Computed values

Na2LiN3C3O3 (Cm)
functional: HSE06@PBE
calculated largest spacing between adjacent energy levels near the Fermi level: 5.930 eV
calculated ε(lowest unoccupied) − ε(highest occupied): 5.930 eV

ordered W0.75Mo0.25S2 (Imm2, orthorhombic)
functional: rev-vdW-DF2
calculated largest spacing between adjacent energy levels near the Fermi level: 0.803 eV
calculated ε(lowest unoccupied) − ε(highest occupied): 0.803 eV
expt.: W0.75Mo0.25S2 (alloy, P63/mmc): band gap 2.27 eV (1 layer, 300 K, scanning tunnelling spectroscopy)

ScBi2FeO6 (R3, rhombohedral), neutral iron antisite on the bismuth site (site 2 of 2), supercell size: 30 atoms
functional: PBE+U
remark: not the ground state
calculated largest spacing between adjacent energy levels near the Fermi level: 1.684 eV
calculated ε(lowest unoccupied) − ε(highest occupied): 1.684 eV

ScHO2 (Cmc2_1, orthorhombic)
functional: r²SCAN+D3(BJ)
calculated largest spacing between adjacent energy levels near the Fermi level: 4.989 eV
calculated ε(lowest unoccupied) − ε(highest occupied): 4.989 eV

ordered Zr0.5Ti0.5S2 (P-3m1, trigonal), neutral interstitial sulfur, supercell size: 24 atoms
functional: HSE03
remark: doubtful: the moment doesn't fit the electron count, so bands are partly filled on this k-mesh
calculated largest spacing between adjacent energy levels near the Fermi level: 0.356 eV
calculated ε(lowest unoccupied) − ε(highest occupied): 0.000 eV
total spin magnetic moment of the cell: 1.5 μ_B
largest local spin magnetic moment μ_spin: 0.266 μ_B

ordered Si0.5Ge0.5 (Cm, monoclinic), antimony-on-germanium substitution (next to 1 Ge and 3 Si), -1% biaxial strain in the (10-10) plane (cubic {211}), 1 in 27 substituted
functional: r2SCAN
calculated largest spacing between adjacent energy levels near the Fermi level: 0.530 eV
calculated ε(lowest unoccupied) − ε(highest occupied): 0.000 eV
expt.: Si0.5Ge0.5 (alloy, amorphous): optical gap 1.45 eV (film, hydrogenated a-Si,Ge:H, about 50 at.% Ge, glow discharge, Tauc plot)

monoclinic gallium(II) telluride, neutral tellurium vacancy (site 3 of 3), supercell size: 36 atoms
functional: HSE06@PBE
calculated largest spacing between adjacent energy levels near the Fermi level: 0.894 eV
calculated ε(lowest unoccupied) − ε(highest occupied): 0.894 eV
expt.: undoped GaTe (layered, C2/m): band gap 1.66 eV (300 K)

Na3AgS2 (Ibam, orthorhombic), neutral sulfur antisite on the silver site, supercell size: 24 atoms
functional: PBE
calculated largest spacing between adjacent energy levels near the Fermi level: 1.704 eV
calculated ε(lowest unoccupied) − ε(highest occupied): 0.240 eV